Computed values

In the lab, Ga2HgS4 (I-4) shows a volume of 22.21 Å³/atom (diffraction). With r2SCAN meta-GGA, we obtain for defect chalcopyrite Ga$_{2}$HgS$_{4}$ (I$\bar{4}$, #82) a volume per atom of 23 Å³ per atom. Calculations on hexagonal BiPtBa (P6$_{3}$/mmc, #194) with DFT (PBEsol) yield a volume per atom of 30 Å³ per atom.